{"compound": "orthorhombic AgTaF₈", "space_group": "Cmmm", "method": "HSE06 hybrid DFT", "calculated band gap [eV]": 2.6}
{"compound": "orthorhombic CaAgAsO₄", "space_group": "Pnma", "method": "HSE06 hybrid DFT", "calculated band gap [eV]": 3.5}
{"compound": "orthorhombic ZnIn₂F₆", "space_group": "Pnma", "method": "HSEsol", "calculated band gap [eV]": 4.3}
{"compound": "tetragonal Be₂AsBr", "space_group": "I4̄2d", "method": "HSE06 hybrid DFT", "calculated band gap [eV]": 3.0}
{"compound": "orthorhombic ZrTi₂N₃", "space_group": "Fddd", "method": "r2SCAN meta-GGA", "calculated band gap [eV]": 0.0}
{"compound": "tetragonal KLi₂SbTe₄", "space_group": "I4̄2m", "method": "HSE06 hybrid DFT", "calculated band gap [eV]": 0.8}
{"compound": "monoclinic Tl₂In₃Re₅O₂₀", "space_group": "C2/c", "method": "r2SCAN meta-GGA", "calculated band gap [eV]": 2.1}
{"compound": "rhombohedral Ti₈O₁₃", "space_group": "R3̄", "method": "r2SCAN+U", "calculated band gap [eV]": 1.1}
{"compound": "rhombohedral TiVO₃", "space_group": "R3c", "method": "HSE06 hybrid DFT", "calculated band gap [eV]": 1.3}
{"compound": "Sc4Se5S", "space_group": "C2/m", "method": "HSE06 hybrid DFT", "calculated band gap [eV]": 0.4}
{"compound": "RbH3C4O4Cl4", "space_group": "P-1", "method": "HSE06+D3", "calculated band gap [eV]": 5.8}
{"compound": "hexagonal Mg₂RhP", "space_group": "P6₃/mmc", "method": "r2SCAN meta-GGA", "calculated band gap [eV]": 0.0}
{"compound": "orthorhombic La₂Ni₂Si", "space_group": "Cmcm", "method": "DFT (PBEsol)", "calculated band gap [eV]": 0.0}
{"compound": "trigonal Ti₁₉GeS₃₆", "space_group": "P3̄m1", "method": "r2SCAN meta-GGA", "calculated band gap [eV]": 0.0}
{"compound": "monoclinic TlCa₅Ge₉O₂₄", "space_group": "Cm", "method": "HSE06 hybrid DFT", "calculated band gap [eV]": 1.8}
{"compound": "triclinic Mg₁₅InSn₁₅BP₃₂", "space_group": "P1", "method": "r2SCANh", "calculated band gap [eV]": 1.8}
{"compound": "HfZrO4", "space_group": "C2/m", "method": "HSE06 hybrid DFT", "calculated band gap [eV]": 5.8}
{"compound": "cubic CuReO₄ (copper(I) perrhenate)", "space_group": "Fd3̄m", "method": "r2SCAN meta-GGA", "calculated band gap [eV]": 1.9}
{"compound": "LiMgAlP2", "space_group": "Pna21", "method": "r2SCAN meta-GGA", "calculated band gap [eV]": 2.2}
{"compound": "rhombohedral La₃ErO₆", "space_group": "R3̄", "method": "r2SCAN meta-GGA", "remark": "4f levels left out", "calculated band gap [eV]": 4.3}
{"compound": "brannerite-type ZnV2O6", "space_group": "C2/m", "method": "DD-RSH-CAM with spin-orbit coupling", "calculated band gap [eV]": 4.9, "lab value": "band gap = 2.09 eV (powder, diffuse reflectance)"}
{"compound": "Cd5(SH)S4Cl", "space_group": "Pmn21", "method": "HSE06 hybrid DFT", "calculated band gap [eV]": 2.5}
{"compound": "trigonal SrBe₂SiO₅", "space_group": "P31c", "method": "HSE06 hybrid DFT", "calculated band gap [eV]": 6.5}
{"compound": "Be2GeSiAs4", "space_group": "Pc", "method": "HSE06 hybrid DFT", "calculated band gap [eV]": 1.4}
{"compound": "cubic Zr₂₆N₂₇", "space_group": "Fm3̄m", "method": "r2SCAN meta-GGA", "calculated band gap [eV]": 0.0}
{"compound": "monoclinic CsSbSe₂", "space_group": "P2₁/c", "method": "HSE06 hybrid DFT", "calculated band gap [eV]": 1.9}
{"compound": "orthorhombic ZnAlPS", "space_group": "Pca2₁", "method": "r2SCAN meta-GGA", "calculated band gap [eV]": 2.9}
{"compound": "trigonal CsLi₂Sb", "space_group": "P3̄m1", "method": "r2SCAN+rVV10", "calculated band gap [eV]": 0.5}
{"compound": "tetragonal Cu₂Ga₂Si₃P₄S₄", "space_group": "P4̄", "method": "HSE06 hybrid DFT", "calculated band gap [eV]": 2.1}
{"compound": "rhombohedral BeB₁₂H₁₂", "space_group": "R3̄", "method": "r2SCAN meta-GGA", "calculated band gap [eV]": 5.9}
{"compound": "willemite-type zinc orthogermanate", "method": "HSE06 hybrid DFT", "calculated band gap [eV]": 4.0, "lab value": "band gap = 4.68 eV"}
{"compound": "rhombohedral BeZr₆Cl₁₂", "space_group": "R3̄", "method": "HSE06 hybrid DFT", "calculated band gap [eV]": 1.7}